Computed values

Within DFT-PBE, AlSi₂NbO₈ [I-4m2] (remark: doubtful: it includes the strain energy of another functional's geometry) is found to have a formation enthalpy of -2.66 eV atom⁻¹.
Within SevenNet-0 (machine-learned potential), CdNiTi [P-62m] (remark: doubtful: it relaxed to a cell whose proportions differ from the given one's by over 8%) is found to have a formation enthalpy of -0.13 eV atom⁻¹.
Within DFT-PBEsol, SnAlMn [P4/nmm] is found to have a formation enthalpy of -0.09 eV atom⁻¹.
tantalum phosphide [P-6m2] was studied in DFT (r2SCAN), where its formation enthalpy equals -1.01 eV atom⁻¹.
potassium tantalate [Pm-3m] was studied in PW91, where its formation enthalpy equals -2.88 eV atom⁻¹. Experimentally, it has a formation enthalpy of -1408 kJ/mol (perovskite, powder, calorimetry).
Within DFT (LDA), NbW2ReSe8 [Pmm2] (remark: doubtful: it includes the strain energy of another functional's geometry) is found to have a formation enthalpy of -0.65 eV atom⁻¹.
Within PET-MAD-S 1.6 (machine-learned potential), L12 SnPd₃ [Pm-3m] is found to have a formation enthalpy of -0.50 eV atom⁻¹.
BiSbSe₂Te [P2/m] was studied in PET-MAD-S 1.6+D3(BJ) (machine-learned potential), where its formation enthalpy equals -0.29 eV atom⁻¹.
ScInSiGeO7 [C2] (C2 order with 0% unlike pairs) was studied in LAK (remark: doubtful: it includes the strain energy of another functional's geometry), where its formation enthalpy equals -2.74 eV atom⁻¹.
Within DFT-PBE, GaInSc₂N₄ [P3m1] is found to have a formation enthalpy of -0.87 eV atom⁻¹.
K2TaNbS6 [Fm-3m] was studied in PET-MAD-S 1.6+D3(BJ) (machine-learned potential), where its formation enthalpy equals -1.28 eV atom⁻¹.
InGaScAlSe6 [R3] was studied in DFT-PBEsol, where its formation enthalpy equals -0.81 eV atom⁻¹.
Within DFT (LDA), NbW3Te8 [Pmm2] (remark: doubtful: it includes the strain energy of another functional's geometry) is found to have a formation enthalpy of -0.18 eV atom⁻¹.
Al₄NiCo₂Mn [Cmmm] was studied in SevenNet-l3i5 (machine-learned potential), where its formation enthalpy equals -0.58 eV atom⁻¹.
Within MACE-MPA-0 (machine-learned potential), CuIr2P2I2 [F-43m] is found to have a formation enthalpy of -0.14 eV atom⁻¹.
FeRuPr₂Si₂ [P-4m2] was studied in PET-OMat-S (machine-learned potential), where its formation enthalpy equals -0.63 eV atom⁻¹.
In₃BP₂As₂ [Pm] was studied in PET-OMat-S (machine-learned potential), where its formation enthalpy equals 0.07 eV atom⁻¹.
Within DFT-PBE, ordered AlSe₀.₇₅S₀.₂₅ [P3m1] (remark: doubtful: it includes the strain energy of another functional's geometry) is found to have a formation enthalpy of -0.74 eV atom⁻¹.
Within DFT-PBEsol, Pb₂SnSeTe₂ [P-3m1] is found to have a formation enthalpy of -0.39 eV atom⁻¹.
Within SCAN, NbAs [P-6m2] (remark: doubtful: it includes the strain energy of another functional's geometry) is found to have a formation enthalpy of -0.75 eV atom⁻¹.
Within DFT-PBE, Ir2PtNiSi4 [Pm] is found to have a formation enthalpy of -0.66 eV atom⁻¹.
Within optB88-vdW, Hf4Se5Te3 [Cm] (Cm order with 33% unlike pairs) (remark: doubtful: it includes the strain energy of another functional's geometry) is found to have a formation enthalpy of -1.25 eV atom⁻¹.
TaTiGe₂ [Amm2] was studied in DFT-PBE, where its formation enthalpy equals -0.26 eV atom⁻¹.
Within MACE-MPA-0 (machine-learned potential), Mg3SSe2 [I-4m2] is found to have a formation enthalpy of -1.31 eV atom⁻¹.
rutile-type nickel fluoride was studied in DFT-PBEsol, where its formation enthalpy equals -1.64 eV atom⁻¹. Experiment gives NiF2 (P42/mnm) a formation enthalpy of -2.25 eV/atom (298 K, thermochemical tables).
Within PET-OMAD-S+D3(BJ) (machine-learned potential), TlGaSeTe [P3m1] is found to have a formation enthalpy of -0.17 eV atom⁻¹.
Within PET-OMat-S (machine-learned potential), ordered VW₀.₅Mo₀.₅ [Fm-3m] is found to have a formation enthalpy of -0.09 eV atom⁻¹.
CoRuGeSi [Pmn2₁] was studied in SevenNet-0 (machine-learned potential), where its formation enthalpy equals -0.42 eV atom⁻¹.
Within rev-vdW-DF2, Ga₄In₄SSe₇ [Pm] is found to have a formation enthalpy of -0.52 eV atom⁻¹.
W3MoO12 [I4mm] was studied in DFT-PBE (remark: doubtful: it includes the strain energy of another functional's geometry), where its formation enthalpy equals -2.11 eV atom⁻¹.
NbLaCa₂O₆ [Pmm2] was studied in DFT (LDA) (remark: doubtful: it includes the strain energy of another functional's geometry), where its formation enthalpy equals -3.17 eV atom⁻¹.
Within DFT-PBE, CoPdGe₂ [Pmm2] (remark: doubtful: it includes the strain energy of another functional's geometry) is found to have a formation enthalpy of -0.18 eV atom⁻¹.